First-principles data

compound  space group  system  expt.  functional  remark  result
Ga4AlSb5  #82  -  -  r2SCAN  -  average electron effective mass 0.04 m0
AgAuIn4  I422  -  -  LDA  -  alloy formation enthalpy from the I4/mcm parent compounds AgIn2 and AuIn2 -6.300 meV/atom
α-NaVO3  -  (110) surface, thickness t = 13.8 Å  bulk NaVO3 (C2/c): band gap = 3.1 eV (powder, 295 K, diffuse reflectance)  PBEsol  -  calculated smallest valence-to-conduction band gap at the same k-point 2.845 eV
MgZn2Te3  #119  (100) surface, thickness t = 6.5 Å  -  HSE06  -  calculated E_gap 2.5 eV
SrHfO3  #167  neutral Sr on the Hf site, vs. pure elements, 40 atoms/cell  -  HSE06  doubtful: it includes the strain energy of another functional's geometry  ΔEf 10.9 eV
Nb6Mn5Ru  #71  (001) surface, thickness t = 6.5 Å  -  PBEsol  -  electron work function 4.5 eV
FeCoPt  I4mm  (110) surface, 3.8 Å film  -  PBEsol  -  γ_surf 2.5 J m⁻²
ZrSHBr  #160  sheet, 4-layer slab  -  HSE06+D3(BJ)  doubtful: the run may have ended in a false, metastable or unconverged electronic or spin state  calculated E_gap 0.5 eV
Cu3Ga3Se2Te4  #9  neutral Te on the Se site (site 2 of 2), vs. pure elements, 24 atoms/cell  -  SevenNet-l3i5 (machine-learned potential)  -  ΔEf 0.4 eV
La2TiZnAs2O2  #115  -  -  r2SCAN+D3(BJ)  -  electronic DOS in a window of about ±0.4 eV centered on the Fermi energy 0.487 states/eV per atom
Ti3Ni3Ge2Si  #189  (10-10) surface, thickness t = 21.3 Å  -  HSE12s  -  electronic DOS in a window of about ±0.2 eV centered on the Fermi energy 0.423 states/eV per atom
Cs2Al2P2S  #12  (010) surface, thickness t = 7.9 Å  -  r2SCAN  -  ionisation energy 4.0 eV
TaSe2  #187  Cl-for-Se substitution (site 1 of 4), 1 out of 24  -  r2SCAN+D3(BJ)  -  lattice constant a 3.439 Å; cell length c 25.64 Å; mean dopant–neighbour distance over the 3 closest atoms 2.557 Å; relative change in volume per atom -0.447 %
Pb8S3SeTe4  R-3m  neutral Te vacancy (site 1 of 2), 32-atom cell, from the pure elements  -  r2SCAN  -  ΔEf 2.3 eV
Ti4Nb4Zn  I4/mmm  (100) surface, 9.4 Å film  -  PET-MAD-S 1.6 (machine-learned potential)  -  γ_surf 2.3 J m⁻²
La2AuGe  #225  (110) surface, thickness t = 7.9 Å  -  HSE06  -  electronic DOS in a window of about ±0.2 eV centered on the Fermi energy 0.662 states/eV per atom
Sr2Au  #140  neutral N interstitial, 24 atoms per supercell  -  HSE06  -  electronic DOS in a window of about ±0.4 eV centered on the Fermi energy 0.536 states/eV per atom
Sr3Au2Sn2  #12  neutral Au on the Sn site, 28 atoms per supercell  -  r2SCAN  -  largest displacement magnitude among host-lattice atoms 0.114 Å
Zr3Nb2N5  #12  -  -  LDA (VWN)  -  electronic DOS in a window of about ±0.4 eV centered on the Fermi energy 0.338 states/eV per atom
hexagonal CdS  -  -  band gap = 2.42 eV  r2SCAN+rVV10  -  calculated largest Eg near the Fermi energy 1.572 eV; calculated occupied-unoccupied gap 1.572 eV
As4Te3  #12  -  -  r2SCAN  doubtful: it relaxed to a cell whose proportions differ from the given one's by over 8%  cell volume per atom 27 A^3/atom
InBi  #129  As-for-In substitution, 1 out of 16  -  PBEsol  -  electronic DOS in a window of about ±0.4 eV centered on the Fermi energy 0.378 states/eV per atom
ZrNbSn  #139  Pb-for-Sn substitution, 1 out of 10  -  PBEsol  -  electronic DOS in a window of about ±0.4 eV centered on the Fermi energy 0.585 states/eV per atom
Ta7Mo  P-1  neutral Mo-on-Ta antisite (next to 8 Ta), 32-atom cell, Ta-rich  -  r2SCAN  -  ΔEf -0.1 eV
La5NiTe2  #55  (100) surface, thickness t = 12.1 Å  -  HSE06  -  calculated E_gap 0.0 eV
TiPdIn  #194  (10-10) surface, thickness t = 4.0 Å  -  r2SCAN  -  electronic DOS in a window of about ±0.2 eV centered on the Fermi energy 1.314 states/eV per atom
BeCdHgS3  #156  neutral S on the Hg site, vs. pure elements, 24 atoms/cell  -  r2SCAN  -  ΔEf 2.6 eV
Y3Au7Ga4  #2  Si-for-Ga substitution (5-fold site), 1 out of 8  -  PBEsol  -  electronic DOS in a window of about ±0.4 eV centered on the Fermi energy 0.478 states/eV per atom
ZrTiMo2Si4  Pmm2  Ta substituting for Zr, 1 in 4  -  r2SCAN  -  electronic DOS in a window of about ±0.4 eV centered on the Fermi energy 0.573 states/eV per atom
CsK2CdF5  Immm  neutral K interstitial, 36-atom cell, from the pure elements  -  HSE06  doubtful: it includes the strain energy of another functional's geometry  ΔEf 1.8 eV
AuSn2Sb  R-3m  (11-20) surface, 8.4 Å film  -  r2SCAN  -  mean distance to the closest neighbouring atom 2.830 Å; extent of the slab's atomic coordinates along the surface normal 6.788 Å; shortest nearest-neighbor distance 2.786 Å
Mg2LaPd  #63  (110) surface, thickness t = 11.9 Å  -  rev-vdW-DF2  doubtful: it includes the strain energy of another functional's geometry  γ_surf 1.1 J m⁻²